Simulation summary

crystal; space group; case; method; remark; result; measured
AuCu3-type YTl3; -; -; RPBE; -; lattice constant a 4.852 Å; a = 4.678 Å (experimental value quoted from Havinga et al. 1970)
bulk fluorite-type NiSi2; -; zero external stress; r2SCAN+rVV10; not checked against measurements; lattice constant a 5.373 Å; -
polar o-HfO2 co-doped on the cation sublattice with Y (12.5%) and Nb (12.5%); -; 0 GPa, Hf24Y4Nb4O64 quasirandom supercell, single configuration; LDA; not checked against measurements; "a 5.196 Å; lattice parameter b 4.998 Å; cell length c 5.021 Å"; -
a (001) superlattice of rutile TiO2 and SnO2; -; 1 and 1 cation planes in turn, stress-free, space group Cmm2, the ideal rutile cell's axes a ≤ b; r2SCAN+rVV10; not checked against measurements; "lattice constant a 4.678 Å; b 4.678 Å; unit-cell dimension c 3.076 Å; V per formula unit 33.66 Å³; greatest deviation of any interaxial angle from 90° 0.4 deg"; -
half-Heusler MgAuSn; -; -; RPBE; -; lattice constant a 6.5785 Å; a = 6.41 Å (diffraction)
planar-constrained hexagonal h-Ga0.75Sc0.25N with 16.7% of the cations replaced by Y; -; 0 GPa, Ga28Sc12Y8N48 quasirandom supercell, single configuration; PBEsol; not checked against measurements; "a 3.531 Å; cell length c 4.627 Å"; -
In; I4/mmm; body-centred tetragonal structure; PBEsol; in r2SCAN the structure is unstable, or nearly so, even before it's strained; "lattice constant a 3.222 Å; cell length c 4.916 Å"; a = 3.25, c = 4.95 Å (tetragonal)
polar orthorhombic (Pca21) ZrO2 with La on 6.25% of the cation sites and compensating vacancies on 1.56% of the O sites; -; (001) film at 0% biaxial strain, one quasi-random Zr30La2O63 cell; r2SCAN; not checked against measurements; "a 5.317 Å; lattice parameter b 5.099 Å; cell length c 5.144 Å"; -
perovskite SrHfO3; -; (111) film at -2% biaxial strain, space group P21/c, pseudocubic axes a ≤ b ≤ c; LDA; not checked against measurements; "lattice constant a 3.995 Å; b 4.014 Å; unit-cell dimension c 4.014 Å; V per formula unit 64.30 Å³; mean metal–anion–metal bridging angle between octahedra 154.6 deg; greatest deviation of any interaxial angle from 90° 1.6 deg"; -
La2MgNi2 intermetallic; P4/mbm; -; r2SCAN; -; "lattice constant a 7.637 Å; cell length c 3.891 Å"; a = 7.654 Å (Mo2FeB2 type)
wurtzite AlN with Mg on 4.17% of the cation sites and Zr on 4.17% of the cation sites; -; stress-free, one quasi-random Al44Mg2Zr2N48 cell; LDA; not checked against measurements; "a 3.122 Å; cell length c 4.959 Å"; -
wurtzite Al0.75Sc0.25N with Y on 12.5% of the cation sites; -; stress-free, one quasi-random Al30Sc12Y6N48 cell; LDA; not checked against measurements; "a 3.304 Å; cell length c 4.949 Å"; -